First-principles data

Compound  Space group  System  Theory  Remark  Result  experiment
Mn2NiGaN  P4/mmm  applied [001]–[100] shear of +5.4%  LDA  -  magnetic moment 0.58 μB/atom  -
CaCu2O2  I4_1/amd  (001) in-plane biaxial strain of -1%  PBE  doubtful  strain normal to the (001) plane 0.681 %  -
ZnTe  -  -4.5% strain along the [110] axis, no transverse cell relaxation  PBE  doubtful  mean electronic relative permittivity 8.939  unstrained ZnTe (sphalerite, F-43m): electronic permittivity = 7.28
Zn2PH  P-6m2  -  r2SCAN  -  formation energy 0.09 eV/atom  -
SnSi2CGe2  I-4m2  -  r2SCAN  -  volume 19.1 Å³/atom  -
CuSbS2O8  Pm  -  PET-MAD-S 1.6 (machine-learned potential)  -  volume 12.9 Å³/atom  -
AgCuAl2  R3m  -  PBE+D2  -  density of states within about 0.2 eV of the Fermi level 0.284 states/eV per atom; mean Fermi velocity 9.171 10⁵ m/s  -
GeSb2S4  R-3m  (0001) in-plane biaxial strain of -1%  rVV10  -  volume 23.1 Å³/atom  -
hexagonal Li3P  P63/mmc  +1% biaxial strain in the (0001) plane  r2SCAN  -  energy relative to the unstrained cell 1.110 meV/atom; mean in-plane stress, positive in tension 1.187 GPa  -
SiO2  Pna2_1  -  MS2  -  calculated band gap 6.13 eV  SiO2 (quartz, P3121): band gap = 9.0 eV (approximate)
GeSi2C3  P3m1  -  rev-vdW-DF2  -  density of states within about 0.2 eV of the Fermi level 0.241 states/eV per atom  -
Y2InN3  C2/c  -  PBEsol  -  energy relative to the Immm order 2.485 meV/atom  -
hexagonal close-packed Ta  -  -  PBEsol  -  density of states within about 0.2 eV of the Fermi level 1.260 states/eV per atom; mean Fermi velocity 4.764 10⁵ m/s; energy relative to the bcc structure 292.6 meV/atom  -
Ba2ScTaO6  P4/mmm  +0.5% biaxial strain in the (110) plane  PET-OMat-S (machine-learned potential)  -  energy relative to the unstrained cell 0.623 meV/atom; mean in-plane stress, positive in tension 1.370 GPa  -
Zr4Se4TeS3  -  sheet  r2SCAN  doubtful: it includes the strain energy of another functional's geometry  formation energy -1.59 eV/atom  -
ZrTiO4  Cmmm  +0.75% uniaxial strain along [010]  PBEsol  doubtful  electron effective mass 0.91 m_e  -
half-Heusler ScPtSb  F-43m  -  GW (G₀W₀@PBEsol)  -  calculated band gap 0.84 eV  -
Fe3Si  Pm-3m  -  PBE  -  magnetic moment 1.56 μB/atom  Fe3Si (Fm-3m): saturation moment per atom = 1.2 μB (saturation magnetization)
NiCr2Se4  Fd-3m  uniaxial strain ∥ [001]: +0.75%  MACE-MPA-0 (machine-learned potential)  -  volume 19.4 Å³/atom  -
delta-WN  P-6m2  -0.75% biaxial strain in the (0001) plane  AM05  -  density of states within about 0.2 eV of the Fermi level 0.490 states/eV per atom; mean Fermi velocity 7.388 10⁵ m/s; energy relative to the unstrained cell 2.638 meV/atom; mean in-plane stress, positive in tension -5.103 GPa  -
moissanite-6H (SiC)  -  initial symmetry P63mc, configuration 2  MACE-MPA-0 (machine-learned potential)  -  energy relative to the P3m1 structure 0.20 meV/atom  -
HfGeSi2O8  Immm  -  MACE-MPA-0 (machine-learned potential)  without LO-TO splitting  highest zone-center phonon 901 cm-1  -
β-Si3N4  P6_3/m  (0001) in-plane biaxial strain of +2%  RPBE  -  calculated band gap 4.37 eV  unstrained Si3N4 (amorphous): band gap = 5.0 eV (298 K)
TaVO5  P2_1/m  applied [100]–[010] shear of +1.2%  PBE+D3(BJ)  -  shortest distance from O to its first shell of neighbours 1.583 Å  -